Task: estimate the SevenNet-l3i5 (machine-learned potential) result for SnCO4 in P4/nbm.
Answer: heat of formation -0.98 eV/atom

Task: estimate the AM05 result for CaBi2SnO6 in R-3 (-1.5% equibiaxial strain in (0001)).
Answer: calculated minimum direct band gap 2.684 eV

Q: What does GGA-PBEsol give for CuSbOSe in R3m (external pressure of 8 GPa)?
A: The mean atomic volume is 16.6 Å³/atom.

Experimentally, Ni2GeO4 (Fd-3m) has an ordered moment of 2.2 μB (spinel, for Ni, neutron diffraction).
Task: estimate the r²SCAN result for Ni2GeO4 in Fd-3m.
Answer: directionally averaged hole effective mass (harmonic mean) 1.516 m_0 and largest on-site spin moment 1.658 μB

Q: What does r2SCAN+rVV10 give for PbLa2TiO6 in R-3 (remark: doubtful: it includes the strain energy of another functional's geometry)?
A: The heat of formation is -3.15 eV/atom.

Task: estimate the GGA-PBE result for Au2IrV2C5 in Imm2.
Answer: mean atomic volume 10.8 Å³/atom

Task: estimate the r²SCAN result for RhCo5Al6 in P4/mmm.
Answer: mean atomic volume 11.6 Å³/atom

In experiments on TaC (Fm-3m), the volume is 11.04 Å³/atom (diffraction).
Task: estimate the LDA result for rock salt tantalum carbide.
Answer: mean atomic volume 10.8 Å³/atom